According to PBEsol, orthorhombic Al$_2$VTi$_2$ (No. 38) has a DOS within ~0.2 eV of E$_F$ of 0.909 states/eV per atom, a direction-averaged Drude plasma frequency of 3.194 eV and a direction-averaged ρλ of 13.19 10⁻¹⁶ Ω m².
At the PBEsol level, InAsO4 (Cmmm) shows a bulk modulus of 182 GPa.
According to r²SCAN, monoclinic MgSiO$_3$ (No. 12) has a transverse sound velocity v$_t$ of the polycrystalline aggregate of 5.304 km s⁻¹ and a Debye characteristic temperature from elastic data of 813.7 K. In the lab, MgSiO3 (Pnma) shows a transverse speed of sound of 6.56 km/s (isotropic average of Brillouin elastic constants). In the lab, MgSiO3 (phase not stated) shows a Debye temperature of 710 K.
According to r²SCAN, rhombohedral Bi$_2$Ba$_3$O$_8$ (No. 166) has a calculated bandgap of 1.90 eV.
According to HSE06, CdAs2 (I4122) (remark: doubtful: it includes the strain energy of another functional's geometry) has a formation energy from the elements of -0.15 eV/atom. When it is measured, the formation enthalpy is -4.2 kcal/mol (298 K).
According to PBEsol, RhPt2Zn (I-4m2) has a c$_{13}$ of 204.3 GPa, a c$_{33}$ of 321.8 GPa, a c$_{44}$ of 107.5 GPa, a direction-averaged Drude plasma frequency of 3.836 eV, an ω$_p$ (basal plane) of 4.138 eV and a Drude plasma frequency for light polarized along c of 3.144 eV.
At the r²SCAN+D3(BJ) level, W3MoSO7 (Pm) shows a theoretical density of 8.839 g cm⁻³, a mean NN distance of 2.058 angstrom, a lattice parameter a of 4.918 angstrom, a b-axis length of 2.855 angstrom, a cell parameter along the c axis of 10.59 angstrom and a lattice angle β of the conventional cell of 90.25 °.
According to PBEsol, orthorhombic In$_2$AgCa (No. 63) has a bulk modulus of 57 GPa.
At the PBEsol level, tetragonal YSi$_2$ (under biaxial strain of -1.5% in the (110) plane) shows a DOS within ~0.2 eV of E$_F$ of 0.420 states/eV per atom, a strain energy of 5.074 meV atom⁻¹ and a mean in-plane stress σ$_∥$ (positive = tensile) of -2.975 GPa.
According to r²SCAN, orthorhombic ordered Cs$_{0.5}$K$_{0.25}$Rb$_{0.25}$AuSe (No. 44) has a m$_h$* (harmonic average over directions) of 0.861 m_0, a Γ-point frequency of the computational cell's topmost phonon branch of 229.7 cm-1 and a ΔE$_{mix}$ vs. Amm2 CsRbAu$_2$Se$_2$ and Amm2 CsKAu$_2$Se$_2$ of 0.281 meV atom⁻¹.
According to HSE06, tetragonal PtIrGe$_4$ (No. 123) has a DOS within ~0.2 eV of E$_F$ of 0.165 states/eV per atom.
According to HSE03, MgHfAg4 (Cmmm) (at 1.5 GPa) has a calculated bandgap of 0.00 eV.